Calculated properties

At the DFT (PBE) level, Tl₂HgO₂F₄ in Ccce, orthorhombic shows a mean atomic volume of 14.8 Å³/atom.

In experiments on Ag2BaGeS4 (I-42m), the volume is 23.36 Å³/atom (diffraction). According to HSE06 hybrid DFT, Ag₂BaGeS₄ in I-42m, tetragonal has a mean atomic volume of 24.0 Å³/atom.

At the r2SCAN meta-GGA level, CaNi₅Si₃ in Cm, monoclinic shows a mean atomic volume of 14.2 Å³/atom.

According to r2SCANh, LiBaIn3N4 in Cm has a mean atomic volume of 15.4 Å³/atom.

When Ba2NiOsO6 (P-3m1) is measured, the volume is 13.36 Å³/atom (diffraction). At the r2SCAN meta-GGA level, Ba2NiOsO6 in P63mc shows a mean atomic volume of 13.6 Å³/atom.

At the r2SCAN+rVV10 level, CrTaF₇ in Imma, orthorhombic shows a mean atomic volume of 15.7 Å³/atom.

According to r2SCAN meta-GGA, ordered BSe₀.₂₅S₀.₇₅ in R-3m, rhombohedral has a mean atomic volume of 15.2 Å³/atom.

At the r2SCAN meta-GGA level, Ba₂SeCl₃ in I4/mmm, tetragonal shows a mean atomic volume of 33.0 Å³/atom.

At the DFT (PBEsol) level, Cu₂Mg₃S₄ in R-3m, rhombohedral shows a mean atomic volume of 16.1 Å³/atom.

According to DFT (PBE), LuSc₃O₆ in C2/c, monoclinic has a mean atomic volume of 13.3 Å³/atom.

According to r2SCAN meta-GGA, NpGa2 in P63/mmc has a mean atomic volume of 21.7 Å³/atom.

According to r2SCAN+rVV10, Cs₂MgBe₂Se₄ in P4₂/mcm, tetragonal has a mean atomic volume of 25.7 Å³/atom.

At the r2SCAN meta-GGA level, YFe₄B₄ in P4₂/nmc, tetragonal shows a mean atomic volume of 10.1 Å³/atom.

According to DFT (PBE), Cu3TeS4 in P-43m has a mean atomic volume of 20.4 Å³/atom.

At the r2SCAN+U level, CdMnCl4 in Fdd2 shows a mean atomic volume of 23.8 Å³/atom.

At the r2SCAN+rVV10 level, BiCdO₂I in P4/nmm, tetragonal shows a mean atomic volume of 21.1 Å³/atom.

According to r2SCAN+rVV10, Sr₃Fe₂O₄Cl₂ in I4/mmm, tetragonal has a mean atomic volume of 16.2 Å³/atom.

As measured, Na2CuP (Cmcm) has a volume of 20.05 Å³/atom (diffraction). At the HSE06 hybrid DFT level, Na₂CuP in Cmcm, orthorhombic shows a mean atomic volume of 19.8 Å³/atom.

As measured, MnS2 (Pa-3) has a volume of 18.76 Å³/atom (diffraction). According to r2SCAN+rVV10, MnS₂ in R-3m, rhombohedral has a mean atomic volume of 18.6 Å³/atom.

At the r2SCAN meta-GGA level, Na₃CaBiO₅ in P-1, triclinic shows a mean atomic volume of 13.2 Å³/atom.

When Cu2MnSn (Fm-3m) is measured, the volume is 14.72 Å³/atom (diffraction). At the r2SCAN meta-GGA level, Heusler Cu₂MnSn shows a mean atomic volume of 14.9 Å³/atom.

According to r2SCAN meta-GGA, FeCr₄VS₈ in P2/m, monoclinic has a mean atomic volume of 16.8 Å³/atom.

According to r2SCAN+rVV10, BaCuVSe₄ in I-4, tetragonal has a mean atomic volume of 24.9 Å³/atom.

At the r2SCAN meta-GGA level, Ni₄SnAsP₂ in Pmn2₁, orthorhombic shows a mean atomic volume of 13.9 Å³/atom.

At the r2SCAN+U level, PbCr₂O₄ in P2/c, monoclinic shows a mean atomic volume of 12.9 Å³/atom.

At the r2SCAN meta-GGA level, Lu2RhIn8 in P4/mmm shows a mean atomic volume of 22.8 Å³/atom.

According to r2SCAN+rVV10, MnCu4Sb2 in R-3m has a mean atomic volume of 16.4 Å³/atom.

At the r2SCAN+D4 level, SbPCl₄F₆ in P4/n, tetragonal shows a mean atomic volume of 19.4 Å³/atom.

According to r2SCAN meta-GGA, CrU₂N₂ in I4/mmm, tetragonal has a mean atomic volume of 15.2 Å³/atom.

In the lab, Li2O2 (P63/mmc) shows a volume of 8.47 Å³/atom (diffraction). At the r2SCAN meta-GGA level, Li₂O₂ in P-62m, hexagonal shows a mean atomic volume of 8.0 Å³/atom.

According to DFT (PBE), Fe₃B in I-42m, tetragonal has a mean atomic volume of 9.6 Å³/atom.

According to DFT (PBE), Cs₄EuSi₂Te₆ in P1, triclinic has a mean atomic volume of 43.8 Å³/atom.